r2SCAN+SOC predicts that Al substituting for Hg (site 2 of 4) in Hg7ZnTe8 (space group Amm2) (sublattice concentration 1/14) (remark: doubtful: it includes the strain energy of another functional's geometry) has a substitutional energy of 0.0 eV.
GW (G0W0@r2SCAN) gives SO3 (sulfur(VI) oxide) (space group P21/c) a computed largest spacing between adjacent energy levels near the Fermi level of 9.200 eV and a computed occupied-unoccupied gap of 9.200 eV.
GGA-PBEsol gives CoPt2Cu (space group I4/mmm) an elastic stiffness c12 of 206.0 GPa, an elastic stiffness c13 of 195.2 GPa, an elastic stiffness c33 of 299.0 GPa, an elastic stiffness c44 of 120.3 GPa, a largest on-site spin moment of 1.905 Bohr magnetons and a VRH Poisson's ratio of 0.326.
MACE-MPA-0 (machine-learned potential) predicts that Pb substituting for Sn in stannite Cu2HgSnS4 (sublattice concentration 1/4) has a substitutional energy of 0.9 eV.
BEEF-vdW predicts that Ga7CuTe9 (space group P1) (intermediate pair configuration) (remark: doubtful: it includes the strain energy of another functional's geometry) has a pair interaction energy E_int (negative values indicate attraction) of -2.330 eV.
HSE06 gives the (100) surface of Y4InSe3 (space group I4/mmm) (14.5 Å film) a density of states N(E) averaged over approximately EF ± 0.2 eV of 0.252 states/eV per atom.
Experimentally, SnS2 (P-3m1) has an electron affinity of 4.24 eV. TASK gives a 2D form of SnS2 (stannic sulfide) (space group R-3m) (3-layer) an EA of 4.9 eV.
MS0 gives Ca4Au5In(1 1 0) (space group P4/mmm) (10.1 Å slab) (remark: doubtful: it includes the strain energy of another functional's geometry) a surface energy σ of 0.6 J m⁻².
As measured, CdSe (P63mc) has an ionisation energy of 6.62 eV (photoemission). GGA-PBEsol gives hexagonal cadmium(II) selenide(10-10) (14.9 Å slab) an ionisation energy of 5.7 eV.
r²SCAN predicts that a neutral Cu antisite on the Co site in Nb2Co3Cu (space group R-3m) (24 atoms per supercell) has an average displacement of first-nearest-neighbor atoms away from the defect site of 0.007 angstrom and a largest host-atom relaxation distance of 0.047 angstrom.
MACE-MPA-0 (machine-learned potential) gives Sc3MnNi2(1 1 0) (space group P4/mmm) (8.8 Å slab) a surface energy σ of 1.1 J m⁻².
LDA gives SrIr2Si2(1 0 0) (space group I4/mmm) (16.4 Å slab) a WF of 4.3 eV.
HSE06 gives N substituting for O (site 1 of 3) in CaHfGeO5 (space group C2/c) (sublattice concentration 1/20) a computed largest spacing between adjacent energy levels near the Fermi level of 2.989 eV, a computed occupied-unoccupied gap of 2.989 eV, a total spin moment per cell of 1 Bohr magnetons and a largest on-site spin moment of 0.717 Bohr magnetons.
As measured, KTmS2 (R-3m) has a = 3.997, c = 21.84 Å (α-NaFeO2 type, X-ray diffraction). GGA-PBEsol predicts that KTmS2 (space group R-3m) has a cell parameter a of 3.975 angstrom, a cell length c of 21.59 angstrom, a crystallographic density Dx of 4.590 g/cm^3, a mean nearest-neighbor separation of 2.819 angstrom and a shortest interatomic distance d_min of 2.707 angstrom.
LDA gives Sc3SeS2(0 0 1) (space group Immm) (16.7 Å slab) (remark: doubtful: it includes the strain energy of another functional's geometry) a surface energy σ of 1.5 J m⁻².
GGA-PBEsol predicts that the (110) surface of La5Cu4Zn (space group P4/mmm) (10.2 Å film) has a surface energy σ of 0.8 J m⁻².